Measurements on MoF5 (C2/m) find a = 9.65, b = 14.245, c = 5.31 Å (293 K, powder XRD, on the paper's own axes). HSEsol predicts that molybdenum(V) fluoride (C2/m) (remark: it relaxed far from the starting structure) has an a-axis lattice constant of 10.135 Å, a lattice parameter b of 14.460 Å, a c of 6.030 Å and an interaxial angle β of 88.79 degrees.
Experimentally, (NH4)6Sb4(SO4)3F12 (P3) has a = 16.993, c = 7.514 Å (trigonal, single crystal, 153 K, X-ray diffraction). PBE0 gives (NH4)6Sb4(SO4)3F12 (P3) (remark: it relaxed far from the starting structure) an a-axis lattice constant of 17.395 Å and a c of 7.602 Å.
Experimentally, WB2 (P63/mmc) has a = 2.981 Å (powder, 300 K, X-ray diffraction). optB86b-vdW predicts that hP12-tungsten diboride (P6₃/mmc) has an a-axis lattice constant of 3.012 Å and a c of 14.045 Å.
When ErSi2 (P6/mmm) is measured, a = 3.799, c = 4.089 Å (AlB2 type). vdW-DF3-opt2 gives hexagonal erbium disilicide an a-axis lattice constant of 4.081 Å and a c of 3.826 Å.
When ScOs2 (P63/mmc) is measured, a = 5.188, c = 8.505 Å (MgZn2 type (C14)). DFT (PBE) gives MgZn2-type ScOs₂ an a-axis lattice constant of 5.219 Å and a c of 8.531 Å.
r2SCAN meta-GGA gives KSbSe2 (P-1) an a-axis lattice constant of 6.537 Å, a lattice parameter b of 6.531 Å, a c of 12.518 Å, an α of 98.61 degrees, an interaxial angle β of 99.11 degrees and an interaxial angle gamma of 102.94 degrees.
When NiS (P63/mmc) is measured, a = 3.439, c = 5.348 Å (NiAs type). r²SCANh gives α-nickel sulphide an a-axis lattice constant of 3.478 Å and a c of 5.500 Å.
Experiment gives Tm2CdS4 (Fd-3m) a = 11.085 Å (spinel). B3LYP gives Tm₂CdS₄ (Fd3̄m) an a-axis lattice constant of 11.259 Å.
In experiments on ErSi (Cmcm), a = 4.195, b = 10.353, c = 3.779 Å (diffraction, on the paper's own axes). DFT (PBEsol) predicts that erbium monosilicide (Cmcm) has an a-axis lattice constant of 4.178 Å, a lattice parameter b of 10.324 Å and a c of 3.767 Å.
Experimentally, LiGaS2 (Pna21) has a = 6.519, b = 7.872, c = 6.238 Å (diffraction, on the paper's own axes). PBE+D3 predicts that lithium gallium disulfide (Pna2₁) has an a-axis lattice constant of 6.495 Å, a lattice parameter b of 7.771 Å and a c of 6.203 Å.
Measurements on Ag2WO4 (Fd-3m) find a = 9.35 Å (powder). DFT-LDA gives γ-Ag2WO4 (Fd-3m) an a-axis lattice constant of 9.119 Å.
As measured, PdCu3 (Pm-3m) has a = 3.662 Å (α', ordered Cu3Au type). r²SCAN0 gives Cu3Au-type PdCu₃ an a-axis lattice constant of 3.684 Å.
When Ru2TiSi (Fm-3m) is measured, a = 5.96 Å (L2_1, powder, XRD Rietveld refinement). r²SCAN-L predicts that Ru₂TiSi (Fm3̄m) has an a-axis lattice constant of 5.983 Å.
As measured, PbCuAsS3 (Pmn21) has a = 7.636, b = 8.081, c = 8.747 Å (diffraction, on the paper's own axes). vdW-DF2 predicts that PbCuAsS3 (Pmn21) has an a-axis lattice constant of 7.948 Å, a lattice parameter b of 8.550 Å and a c of 9.301 Å.
Experimentally, Sr2ZnSn2OS6 (P-421m) has a = 9.664, c = 6.33 Å (tetragonal). r2SCAN meta-GGA predicts that Sr₂ZnSn₂OS₆ (P4̄2₁m) has an a-axis lattice constant of 9.703 Å and a c of 6.368 Å.
In experiments on Be2SiO4 (R-3), a = 12.45, c = 8.23 Å (phenakite). r2SCAN meta-GGA predicts that phenakite (beryllium orthosilicate) has an a-axis lattice constant of 12.476 Å and a c of 8.250 Å.
In the lab, ZnSe (F-43m) shows a = 5.668 Å (300 K). vdW-DF-cx gives zinc monoselenide an a-axis lattice constant of 5.662 Å.
Experimentally, Cd2GeO4 (Pnma) has a = 11.12, b = 6.57, c = 5.19 Å (diffraction, on the paper's own axes). rev-vdW-DF2 gives olivine-type cadmium orthogermanate (Pnma) an a-axis lattice constant of 11.232 Å, a lattice parameter b of 6.622 Å and a c of 5.251 Å.
Experimentally, SiSe2 (Ibam) has a = 5.998 Å (structure determination, on the paper's own axes). r²SCAN+D3 predicts that orthorhombic silicon(IV) selenide has an a-axis lattice constant of 5.944 Å, a lattice parameter b of 9.687 Å and a c of 5.840 Å.
Experiment gives Cs3Cu2I5 (Pnma) a = 10.174, b = 11.653, c = 14.362 Å (diffraction, on the paper's own axes). DFT-LDA predicts that Cs3Cu2I5 (Pnma) (remark: it relaxed far from the starting structure) has an a-axis lattice constant of 9.787 Å, a lattice parameter b of 11.255 Å and a c of 13.736 Å.
As measured, InF3 (R-3c) has a = 5.419, c = 14.43 Å (VF3 type). B3LYP gives indium trifluoride (R3̄c) an a-axis lattice constant of 5.687 Å and a c of 14.490 Å.
In experiments on NaGe3P3 (Pmc21), a = 3.628, b = 8.407, c = 10.332 Å (93 K, diffraction, on the paper's own axes). r²SCANh gives NaGe3P3 (Pmc21) an a-axis lattice constant of 3.620 Å, a lattice parameter b of 8.413 Å and a c of 10.422 Å.
In experiments on CdS (F-43m), a = 5.83 Å (zincblende, 300 K). rev-vdW-DF2 predicts that zinc-blende CdS (F-43m) has an a-axis lattice constant of 5.879 Å.
In experiments on RhAs3 (Im-3), a = 8.453 Å (CoAs3 type (D02)). r²SCANh gives skutterudite rhodium triarsenide an a-axis lattice constant of 8.467 Å.